Crystal & Symmetry & System & Theory & Remark & Result & experimental value \\
\hline
CaGeO$_{3}$ wollastonite & P$\bar{1}$ & - & r²SCAN & - & unit-cell parameter a 7.320 Å; unit-cell parameter b 7.558 Å; unit-cell parameter c 8.151 Å; mass density 3.664 g/cm3; mean nearest-neighbour distance 1.854 Å; minimum first-shell coordination distance d$_{min}$ of Ge 1.710 Å & a = 7.269, b = 7.526, c = 8.094 Å (single crystal, single-crystal X-ray diffraction, on the paper's own axes), density = 3.75 g/cm³ (wollastonite type) \\
Al$_{2}$SbP & I$\bar{4}$2d & at a pressure of 0.5 GPa & DD-PBE0 & - & theoretical minimum vertical band gap 1.222 eV; median energy of optical excitations 4.720 eV & - \\
BaSrO$_{4}$ & C2/m & - & r²SCAN & - & mass density 5.229 g/cm3; mean nearest-neighbour distance 1.876 Å; unit-cell parameter a 7.749 Å; unit-cell parameter b 3.658 Å; unit-cell parameter c 7.377 Å; angle β between the conventional lattice vectors a and c 118.7 ° & - \\
AlGaInSb$_{3}$ & Cm & - & r²SCAN & without LO-TO splitting & highest optical phonon frequency at Γ 309 cm^-1 & - \\
Al$_{6}$Cu$_{2}$AgPt & P3m1 & - & r²SCAN & - & density of states N(E) averaged over approximately E$_{F}$ ± 0.2 eV 0.269 states/eV per atom & - \\
C$_{20}$H$_{28}$I$_{2}$O$_{4}$ & P2$_{1}$/c & - & r²SCAN+D3(BJ) & - & frequency of the lowest Γ-point optical mode (negative values denote imaginary frequencies) 18.96 cm^-1 & - \\
C8H4Cl2N2 & C2/c & at 4 GPa & rVV10 & - & CBM effective mass 2.58 mₑ & - \\
K5AgO2Se & P4/mmm & - & PBEsol & without LO-TO splitting & highest optical phonon frequency at Γ 545 cm^-1 & - \\